## H6 K2 Ti1 (P-62m)
HSE06 results
remark: without LO-TO splitting
top zone-centre optical mode: 1469 cm-1

## Ti4In3 (P6/mmm)
r2SCAN results
lowest q = 0 optical phonon frequency ν_opt (minus sign if imaginary): 61.87 cm-1

## Y2CoPtB (P4/mmm), -1.5% biaxial strain in the (110) plane
HSE06 results
lowest q = 0 optical phonon frequency ν_opt (minus sign if imaginary): -62.52 cm-1

## CaCuSi3 (I4mm), on the lattice of CaPtSi3
HSE06 results
average DOS within approximately ±0.2 eV of the Fermi level: 0.180 states/eV per atom

## Nb2 P3 Ta1 (I41md)
PBEsol results
ΔH_f: -1.08 eV atom⁻¹

## Ti2NSb (R3m)
MACE-MPA-0 (machine-learned potential) results
lowest q = 0 optical phonon frequency ν_opt (minus sign if imaginary): 102.2 cm-1

## Au1 Cu1 Rh1 Sc1 (Pmmm)
HSEsol results
average DOS within approximately ±0.2 eV of the Fermi level: 0.114 states/eV per atom

## Al1 Ca1 Si1 (Imma)
r2SCAN results
ΔH_f: -0.36 eV atom⁻¹

## Cs1 F4 K1 O2 W1 (Cm), (001) in-plane biaxial strain of +3%
r2SCAN results
energy relative to the unstrained structure: 3.885 meV per atom
mean in-plane stress σ_∥ (positive = tensile): 1.095 GPa

## Cu1 O1 Rb1 (I4/mmm)
r2SCAN+D3(BJ)-ATM results
mean atomic volume: 21.4 A^3/atom
lab value: volume = 22.04 Å³/atom (diffraction)

## Al3 N8 Sc5 (P4mm)
SG4 results
ΔH_f: -1.61 eV atom⁻¹

## Sn6Si3Ge (R3m), +1% uniaxial strain along [11-20]
MACE-MPA-0 (machine-learned potential) results
lowest q = 0 optical phonon frequency ν_opt (minus sign if imaginary): 25.27 cm-1

## Ba4 S1 Se2 Te1 (Pmmm)
r2SCAN results
mean atomic volume: 37.6 A^3/atom

## NiAs-type scandium monotelluride
r2SCAN results
mean atomic volume: 25.8 A^3/atom

## Ge1 In1 Na1 O4 (I-4)
SCAN+rVV10 results
remark: doubtful
hole conductivity effective mass (directional harmonic mean): 4.908 m_e

## α-VIr, uniaxial strain ε = -2.4% along [010]
HSE06 results
average DOS within approximately ±0.2 eV of the Fermi level: 0.144 states/eV per atom
energy relative to the unstrained structure: 9.735 meV per atom
uniaxial stress σ (positive in tension): -9.591 GPa

## Ag2Ga2TeS3 (C2)
LDA results
electron effective mass m*: 0.09 m_e

## In2 S1 Te1 (Pmn21), uniaxial strain ε = +2% along [001]
B3LYP results
calculated band gap: 1.91 eV

## Al2 Ni1 Pt1 (P4/mmm), +1.6% strain along the [001] axis, no transverse cell relaxation
rVV10 results
remark: without LO-TO splitting
top zone-centre optical mode: 313 cm-1

## Mn1 Sn1 Sr1 (P4/nmm)
HISS results
calculated band gap: 0.21 eV

## Pb1 S2 Sn1 (Pm)
rev-vdW-DF2 results
remark: doubtful: it includes the strain energy of another functional's geometry
ΔH_f: -0.63 eV atom⁻¹

## δ-AuSn (P63/mmc)
PBEsol+SOC results
lowest q = 0 optical phonon frequency ν_opt (minus sign if imaginary): 53.25 cm-1

## Sc4PSe3 (Pm-3m), -2% biaxial strain in the (111) plane
TM results
energy relative to the unstrained structure: 6.774 meV per atom
mean in-plane stress σ_∥ (positive = tensile): -2.745 GPa

## Au1 Y1 (Cmcm)
HSE06 results
mean atomic volume: 24.0 A^3/atom
lab value: Au1 Y1 (Pm-3m): volume = 22.54 Å³/atom (diffraction)

## Ti3TaIn2 (P4/mmm)
r2SCAN-L results
average DOS within approximately ±0.2 eV of the Fermi level: 0.695 states/eV per atom

## In2AlN3 (P-3m1), -0.8% biaxial strain in the (0001) plane
CHGNet 0.3.0 (machine-learned potential) results
mean atomic volume: 11.4 A^3/atom

## zinc-blende SiGe (F-43m), +2.4% biaxial strain in the (110) plane, other dimensions held
PET-MAD-S 1.6 (machine-learned potential) results
lowest q = 0 optical phonon frequency ν_opt (minus sign if imaginary): 386.6 cm-1

## Mg1 N4 Y2 Zr1 (I-42m)
r2SCAN results
electron effective mass m*: 0.85 m_e

## Ni2PdGe (P4/mmm)
N12 results
lowest q = 0 optical phonon frequency ν_opt (minus sign if imaginary): 90.50 cm-1

## Mo1 S2 Se2 Sn1 (P-6m2)
HSE06+D3(BJ) results
remark: without LO-TO splitting
top zone-centre optical mode: 444 cm-1

## N2 Y3 (R-3m)
PET-OMat-S (machine-learned potential) results
mean atomic volume: 18.6 A^3/atom

## Na1 O2 Sc1 (P63/mmc)
PBEsol results
mean atomic volume: 11.7 A^3/atom
lab value: Na1 O2 Sc1 (R-3m): volume = 11.77 Å³/atom (diffraction)